First-principles data

According to r2SCAN, fluorite-type CoSi2 (Fm-3m) (under biaxial strain of -1% in the (111) plane) has a volume of 12.3 Å³ per atom. As measured, unstrained CoSi2 (Fm-3m) has a volume of 12.87 Å³/atom (diffraction).